Computed values

r²SCAN-L gives intermetallic Cd2PtAg (space group P4/mmm) (at the lattice parameters of Mg2PtAg) a calculated band gap of 0.0 eV.

HSE06 predicts that the yttrium scandium carbide YSc3C2 (space group R-3m) has a calculated band gap of 0.0 eV.

HSE06 predicts that the strontium aluminum gallium sulfide SrAlGaS4 (space group I222) has a calculated band gap of 4.5 eV.

HSE06 predicts that lithium indium oxide (LiInO2) (space group R-3m) has a calculated band gap of 4.0 eV. In the lab, LiInO2 (I41/amd) shows an optical gap of 4.0 eV (from a Tauc plot, at an unstated temperature, by diffuse reflectance, on a powder).

TASK gives B3As2Sb (space group I-4m2) (+2.25% shear strain between [001] and [110]) a calculated band gap of 1.1 eV.

LDA gives Sc2InAlGaN5 (space group Cm) a calculated band gap of 1.8 eV.

HSE06 gives Ga2AlP2Sb (space group P3m1) (at 6 GPa) a calculated band gap of 0.7 eV.

HISS+SOC predicts that HfTiN2S (space group I4mm) has a calculated band gap of 2.2 eV.

rev-vdW-DF2 gives the magnesium titanium tin carbide MgTi4SnC2 (space group P-6m2) a calculated band gap of 0.0 eV.

HSE06 gives PbCdSn2Sb4 (space group I-4) (+0.8% biaxial strain in the (001) plane) a calculated band gap of 0.0 eV.

SCAN0 gives KSbSe2 (space group R-3m) a calculated band gap of 2.0 eV.

ωB97X gives scandium(III) sulfide (Sc2S3) (space group P21/m) a calculated band gap of 7.1 eV. In the lab, Sc2S3 (Fddd) shows a band gap of 2.8 eV.

HSE12s+SOC gives the barium lanthanum carbide Ba3LaC4 (space group I4/mmm) (at the lattice parameters of Ba3LaO4) a calculated band gap of 0.0 eV.

HSE12 predicts that intermetallic TaNbPd (space group P4/nmm) has a calculated band gap of 0.0 eV.

WC gives orthorhombic indium monosulfide a calculated band gap of 0.8 eV. As measured, InS (Pnnm) has a band gap of 2.07 eV (β, orthorhombic, indirect).

HSE06 predicts that MgCu2SiS4 (space group Pmn21) (-1.2% biaxial strain in the (010) plane) has a calculated band gap of 3.2 eV. Experiment gives unstrained MgCu2SiS4 (Pmn21) an optical gap of 3.2 eV (at an unstated temperature, by diffuse reflectance).

DD-r²SCANH gives MgCdSTe (space group R3m) (-1% biaxial strain parallel to (0001)) a calculated band gap of 2.0 eV.

HSE06 predicts that the tin molybdenum germanide SnMoGe2 (space group Pmc21) (at the lattice parameters of SnPbGe2) has a calculated band gap of 0.0 eV.

PBEsol gives intermetallic LaZr3 (space group P-6m2) a calculated band gap of 0.0 eV.

PBE0 predicts that the strontium silver telluride SrAg2Te2 (space group I4/mmm) has a calculated band gap of 2.0 eV.

HSE06 gives Ag2VPO6 (space group C2/m) a calculated band gap of 3.3 eV.

evGW@r²SCAN gives Li2HgBr2I2 (space group P1) a calculated band gap of 5.0 eV.

r2SCAN gives hexagonal cadmium telluride (+0.75% biaxial strain parallel to (11-20)) a calculated band gap of 1.1 eV. Measurements on CdTe (P63mc) find a band gap of 1.47 eV (film, UV-Vis absorption).

HSE06 predicts that the cadmium zinc oxide CdZnO2 (space group Pmc21) has a calculated band gap of 1.6 eV.

HISS gives the titanium molybdenum rhenium sulfide TiMoReS6 (space group Cm) a calculated band gap of 0.0 eV.

HSE12s predicts that intermetallic TiAu3In2 (space group P4/mmm) has a calculated band gap of 0.0 eV.

LDA gives CaY2O4 (space group Fd-3m) a calculated band gap of 4.1 eV.

HSE06 predicts that ErAl2 (space group P6/mmm) has a calculated band gap of 0.0 eV.

HSE06 gives Ti2AlSiGe (space group Imm2) (at the lattice parameters of Hf2AlSiGe) a calculated band gap of 0.0 eV.

AM05 gives MgCd3Te3S (space group Cm) a calculated band gap of 1.1 eV.

HISS+SOC predicts that intermetallic ZrAu4 (space group I4/m) has a calculated band gap of 0.0 eV.

r2SCAN gives iron disilicide (FeSi2) (space group Fm-3m) (+1% biaxial strain parallel to (111)) a calculated band gap of 0.0 eV. In experiments on unstrained FeSi2 (Cmce), the band gap is 0.87 eV (direct, optical absorption).